Crystal	Symmetry	Functional	Remark	Result	experimental value
Cr2TeS2	P-1	r2SCAN meta-GGA	the magnetic order is undecided	net magnetic moment 1.2 μB/atom	-
Ni3Pd3SiAs2	P-62m	r2SCAN meta-GGA	-	formation energy -0.4 eV/atom	-
AgAlS2	R-3m	r2SCAN+rVV10	-	formation energy -0.8 eV/atom	-
Li4BO2I3	Cm	DFT (PBE)	-	net magnetic moment 0.0 μB/atom	-
lanthanum copper oxysulfide	P4/nmm	r2SCAN+rVV10	-	net magnetic moment 0.0 μB/atom	-
WC-type VN	P-6m2	r2SCAN meta-GGA	-	volume 8 Å³/atom	VN (Fm-3m): volume = 8.79 Å³/atom (diffraction)
V2NiH6	Immm	r2SCAN meta-GGA	-	largest atomic moment 1.29 μB; magnetisation 0.00 T; size of the spin polarisation at Fermi level 0.0 %; lead of parallel spins over the best other order -183 meV per magnetic atom	-
UCrB4	Pbam	r2SCAN meta-GGA	-	volume 10 Å³/atom	-
Li5CuO3	C2/m	r2SCAN meta-GGA	-	net magnetic moment 0.0 μB/atom	-
RbBiOF2	P4/nmm	r2SCAN meta-GGA	-	net magnetic moment 0.0 μB/atom	-
ScAgSn	P6_3mc	r2SCAN meta-GGA	-	calculated band gap 0.0 eV	-
Tl2InBr3	P-3m1	r2SCAN meta-GGA	-	electronic permittivity by r2SCAN 6.16	-
AuBrF	Ibam	r2SCAN meta-GGA	-	formation energy -0.6 eV/atom	-
FeSi-type OsSi	P213	r2SCAN+rVV10	-	density 13.57 g/cm³; energy above competing phases -3 meV/atom; cohesive energy 7.08 eV/atom	density = 13.71 g/cm³ (FeSi type)
wurtzite AlAs	P63mc	HSE06 hybrid DFT	-	calculated band gap 2.4 eV	AlAs (zincblende, F-43m): band gap = 2.15 eV (300 K, indirect, excitonic gap, photoluminescence)
PuOF2	Cmc2_1	r2SCAN+rVV10	-	formation energy -3.8 eV/atom	-
caesium auride	Fm-3m	r2SCAN+rVV10	-	density 6.04 g/cm³; energy above competing phases 106 meV/atom; cohesive energy 2.51 eV/atom	CsAu (CsCl type, Pm-3m): density = 7.065 g/cm³
aluminium metaphosphate	R32	DD-r2SCANH	-	excess of the least direct gap over the band gap by DD-r2SCANH 0.01 eV	-
WTcBr6	P-31m	r2SCAN+U+rVV10	-	calculated band gap 0.2 eV	-
Na2OsSbO6	R32	r2SCAN+rVV10	-	net magnetic moment 0.0 μB/atom	-
rocksalt europium monoselenide	-	DFT (PBE)	-	volume 29 Å³/atom	volume = 29.66 Å³/atom (diffraction)
CsSrAs	P4/nmm	r2SCAN+rVV10	-	density 4.04 g/cm³; energy above competing phases -60 meV/atom; cohesive energy 2.95 eV/atom	-
GdBiO3	R-3	r2SCAN meta-GGA	-	volume 16 Å³/atom	-
Zr3Nb2GaAl3	P6_3/mcm	r2SCAN meta-GGA	-	volume 19 Å³/atom	-
Pb3Al2O5Cl2	I2_13	HSE06 hybrid DFT	-	calculated least direct gap 3.95 eV; calculated band gap with spin-orbit coupling 3.33 eV	-
Cu3Co3O8	P-4m2	r2SCAN+U	-	largest atomic moment 2.55 μB; magnetisation 0.52 T; size of the spin polarisation at Fermi level 100 %; lead of parallel spins over the best other order 368 meV per magnetic atom	-
aluminium oxide hydroxide	Pmn2_1	HSE06 hybrid DFT	-	calculated least direct gap 7.69 eV	-
Tl2Co3O8	R-3m	r2SCAN meta-GGA	-	formation energy -1.1 eV/atom	-
K3VAs2	Ibam	r2SCAN meta-GGA	-	density 2.81 g/cm³; cohesive energy 2.71 eV/atom; states at Fermi level 0.148 per eV per atom	-
C14 Laves phase YbMg2	-	r2SCAN meta-GGA	-	volume 27 Å³/atom	volume = 28.33 Å³/atom (diffraction)
Y4Cu7Be2Si7	P4mm	DFT (PBE)	-	bulk modulus 112 GPa	-
Cs3HgMn2Cl9	R-3m	r2SCAN+U+rVV10	-	volume 28 Å³/atom	-